Simulation summary

| formula | space group | case | theory | result | measured |
|---|---|---|---|---|---|
| Au2ZnSnSeTe3 | #8 | - | r2SCAN | a 8.740 Å; cell parameter along the b axis 8.785 Å; c-axis lattice parameter 7.645 Å; density ρ 7.159 g/cm^3; nearest-neighbor distance averaged over all atoms 2.617 Å; lattice angle β of the conventional cell 124.7 deg | - |
| Sr2Sc2O5 | #12 | at 10 GPa | r2SCAN | a 11.23 Å; cell parameter along the b axis 4.014 Å; c-axis lattice parameter 6.338 Å; density ρ 4.863 g/cm^3; nearest-neighbor distance averaged over all atoms 2.126 Å; shortest Sr–neighbor distance in the first coordination shell 2.398 Å | - |
| CaAuSb | #186 | +1.2% uniaxial strain along [1-100] | r2SCAN | a 4.686 Å; c-axis lattice parameter 8.016 Å; density ρ 7.886 g/cm^3; nearest-neighbor distance averaged over all atoms 2.880 Å; shortest Au–neighbor distance in the first coordination shell 2.732 Å; largest Au–ligand distance in the first coordination shell 3.525 Å | - |
| ScBiSb2Se2Te4 | #6 | +1% biaxial strain in the (010) plane | r2SCAN+D3(BJ) | a 7.398 Å; cell parameter along the b axis 4.136 Å; c-axis lattice parameter 10.57 Å; density ρ 6.167 g/cm^3; nearest-neighbor distance averaged over all atoms 2.855 Å; shortest Bi–neighbor distance in the first coordination shell 2.975 Å | - |
| V2Mn3 | #69 | - | r2SCAN | a 4.014 Å; cell parameter along the b axis 4.015 Å; c-axis lattice parameter 14.18 Å; density ρ 7.751 g/cm^3; nearest-neighbor distance averaged over all atoms 2.451 Å; mean bond length at the Mn site for 8-fold coordination 2.459 Å | - |
| Cu4Sn | #87 | -1.6% biaxial strain in the (001) plane | r2SCAN | a 5.851 Å; c-axis lattice parameter 3.890 Å; density ρ 9.301 g/cm^3; nearest-neighbor distance averaged over all atoms 2.526 Å; shortest Sn–neighbor distance in the first coordination shell 2.637 Å; largest Sn–ligand distance in the first coordination shell 2.704 Å | - |
| Cs2Ga2BrCl5 | #1 | +1% biaxial strain in the (001) plane | PBEsol | a 6.248 Å; cell parameter along the b axis 7.294 Å; c-axis lattice parameter 8.345 Å; density ρ 3.139 g/cm^3; nearest-neighbor distance averaged over all atoms 2.517 Å; shortest Cs–neighbor distance in the first coordination shell 3.526 Å | - |
| CdZn3S4 | #160 | - | r2SCAN | a 3.880 Å; c-axis lattice parameter 38.55 Å; density ρ 4.329 g/cm^3; nearest-neighbor distance averaged over all atoms 2.354 Å; shortest S–neighbor distance in the first coordination shell 2.322 Å; largest S–ligand distance in the first coordination shell 2.528 Å | - |
| PNO | Cc | +2% biaxial strain in the (001) plane | HSE06 | a 6.752 Å; cell parameter along the b axis 6.759 Å; c-axis lattice parameter 4.648 Å; density ρ 2.567 g/cm^3; nearest-neighbor distance averaged over all atoms 1.564 Å; shortest N–neighbor distance in the first coordination shell 1.550 Å | - |
| α-mercury sulfide | - | - | r2SCAN+D3(BJ) | a 4.179 Å; c-axis lattice parameter 9.550 Å; density ρ 8.025 g/cm^3; nearest-neighbor distance averaged over all atoms 2.380 Å; shortest S–neighbor distance in the first coordination shell 2.380 Å; largest S–ligand distance in the first coordination shell 2.380 Å | a = 4.146, c = 9.497 Å (cinnabar), density = 8.1 g/cm³ (trigonal, red, 293 K) |
| Cu2P | Fm-3m | - | r2SCAN | a 5.445 Å; density ρ 6.503 g/cm^3; nearest-neighbor distance averaged over all atoms 2.358 Å; mean bond length at the Cu site for 4-fold coordination 2.358 Å | Cu2P (phase not stated): density = 6.4 g/cm³ |
| Pt5GaP | #123 | - | r2SCAN | a 3.913 Å; c-axis lattice parameter 6.888 Å; density ρ 16.94 g/cm^3; nearest-neighbor distance averaged over all atoms 2.528 Å; shortest Pt–neighbor distance in the first coordination shell 2.432 Å; largest Pt–ligand distance in the first coordination shell 2.797 Å | a = 3.9, c = 6.856 Å (tetragonal 1-5-1 layered structure, 300 K, synchrotron powder XRD) |